Calculated properties

| crystal | space group | system | theory | remark | static dielectric constant | measured |
|---|---|---|---|---|---|---|
| Cs2RbRhF6 | R-3 | +2.25% shear strain between [11-20] and [0001] | r2SCAN | doubtful: this method may have relaxed the cell to another structure than the given one | 7.3 | - |
| LiNaCl2 | I-42d | - | PBEsol | - | 4.3 | - |
| BaAgSi2P3 | P21/m | on the lattice of BaCuSi2P3 | r2SCAN | - | 14.9 | - |
| Mg2CdZnTe4 | Cm | +0.75% uniaxial strain along [010] | r2SCAN | - | 8.9 | - |
| ZnV2O6 | Amm2 | +2% biaxial strain in the (001) plane, other dimensions held | r2SCAN | - | 16.7 | unstrained ZnV2O6 (C2/m): static permittivity 14.6 (polycrystal, microwave dielectric measurement) |
| Cs2ThCl4Br2 | C2/m | - | r2SCAN | - | 7.6 | - |
| chalcopyrite Ga0.5Al0.5P | - | - | BLYP | - | 11.8 | - |
| KAs3 | I4/mcm | - | r2SCAN | doubtful: it relaxed to a cell whose proportions differ from the given one's by over 8% | 10.7 | - |
| MgGa2TeSe3 | P1 | - | PBEsol | - | 10.5 | - |
| Zn3CdS4 | P-43m | - | PBEsol | - | 9.3 | - |
| NaBrF4 | I-4 | - | PBEsol | - | 4.4 | - |
| InAl3PAs3 | Pmm2 | at 4 GPa | r2SCAN+D3(BJ)-ATM | - | 10.5 | - |
| KTlS2 | I4/mcm | - | PBEsol | - | 11.5 | - |
| ordered Mo0.5W0.5N2 | Pmm2 | - | r2SCAN | - | 14.1 | - |
| CaBi2SnO6 | R3 | at 6 GPa | r2SCAN | - | 39.5 | - |
| ordered Ga0.5Al0.5N | P4/mmm | -3% uniaxial strain along [100] | PBEsol | - | 32.4 | - |